K2Ce(PO4)2 (I4_1/amd) / B3LYP / calculated band gap 3.32 eV [expt.: K2Ce(PO4)2 (P21/c): band gap = 2.46 eV (optical absorption)]
trigonal magnesium bismuthide / HSE06, corrected for spin-orbit coupling / calculated band gap 0.00 eV [expt.: Mg3Bi2 (amorphous): band gap = 0.15 eV (film)]
NaCl-type holmium nitride, r2SCAN-optimized structure / G0W0 and the Wannier-Mott model, for the lowest exciton, which may be dark or indirect (remark: estimated for the indirect exciton, with the direct one at 1.34 eV, and with the binding by the Wannier–Mott model; 4f levels left out) / calculated optical gap 0.91 eV [expt.: HoN (Fm-3m): smallest direct gap = 1.48 eV (film, optical spectroscopy)]
zircon-type yttrium chromate(V) / PBEsol, Reuss's bound at 300 K, on the crystal relaxed again in that / bulk modulus 129 GPa [expt.: bulk modulus = 136 GPa (zircon, powder, 300 K, high-pressure XRD)]
Na2ZnGe2Se6 (I4/mcm) / rev-vdW-DF2 / lattice constant a 7.785 Å / lattice constant c 18.869 Å [expt.: a = 7.757, c = 18.734 Å (293 K, diffraction)]
BeI2 (I41/acd) / LAK / lattice constant a 12.536 Å / lattice constant c 21.485 Å [expt.: a = 12.19, c = 21.325 Å (diffraction)]
Tb3Fe5O12 (terbium iron garnet) (Ia-3d) / LAK / elastic constant C33 265 GPa / elastic constant C44 77.5 GPa / elastic constant C66 77.5 GPa
InF3 (indium fluoride) (R-3c) / PBE0 / calculated band gap 7.08 eV [expt.: band gap = 8.2 eV]
CsYZnSe3 (Cmcm) / vdW-DF2 / formation energy -1.50 eV per atom
cubic cesium silver bismuth chloride / vdW-DF2 / lattice constant a 11.106 Å [expt.: a = 10.751 Å (single crystal, 293 K, single-crystal X-ray diffraction)]
Mo (Im-3m) / BLYP / lattice constant a 3.202 Å [expt.: a = 3.147 Å (bcc, powder, 298 K, filings annealed 1000 C for 3 h)]
AlBr3 (aluminum bromide) (P2_1/c) / RPBE (remark: it relaxed far from the starting structure) / lattice constant a 8.396 Å / lattice constant b 9.325 Å / lattice constant c 11.697 Å / cell angle β 96.95 degrees
magnesite (MgCO3) (R-3c) / BLYP / static dielectric constant 7.4 [expt.: static permittivity = 8.1 (298 K)]
orthorhombic barium bromide / r²SCAN-L / formation energy -2.45 eV per atom [expt.: formation enthalpy = -757.7 kJ/mol (orthorhombic, 298 K)]
calcite calcium carbonate / r²SCAN / cohesive energy 6.08 eV per atom [expt.: cohesive energy = 2850 kJ/mol, or 5.908 eV per atom (standard enthalpy of atomisation)]
L21 Ru2TiSn / HSE06 / calculated band gap 0.67 eV
C-type lanthanum oxide / r²SCAN+rVV10 / volume 18.2 Å³ per atom [expt.: volume = 18.62 Å³/atom (diffraction)]
YTe3 (Cmcm) / SCAN / longitudinal speed of sound 3.21 km/s / transverse speed of sound 1.78 km/s / Debye temperature 174 K [expt.: Debye temperature = 184 K (in the charge-density-wave state, from the low-temperature heat capacity, on a single crystal)]
sillenite-type Bi12GeO20 / r²SCAN+D3 / elastic constant C33 137 GPa / elastic constant C44 27.9 GPa / elastic constant C66 27.9 GPa [expt.: C44 = 25.5 GPa (single crystal, 300 K)]
pyrite-type zinc disulfide / revPBE / lattice constant a 6.058 Å [expt.: a = 5.954 Å]
CsErZnTe3 (Cmcm) / optB88-vdW / volume 35.6 Å³ per atom [expt.: volume = 35.01 Å³/atom (153 K, diffraction)]
rock-salt MnO (Fm-3m) / vdW-DF3-opt2 (remark: without LO-TO splitting) / highest zone-center phonon frequency 279 cm⁻¹ [expt.: highest zone-centre phonon = 267 cm⁻¹ (295 K, infrared reflectivity)]
Ni2MnIn (Fm-3m) / optB88-vdW / spin moment of Ni 0.32 μB / spin moment of Mn 3.50 μB [expt.: ordered moment = 0.34 μB (for Ni, 15 K, XMCD), ordered moment = 3.7 μB (for Mn, 15 K, XMCD)]
CdSc2S4 (Fd-3m), r2SCAN-optimized structure / r²SCAN0 / calculated least direct gap 2.93 eV [expt.: optical gap = 2.3 eV (spinel, optical absorption)]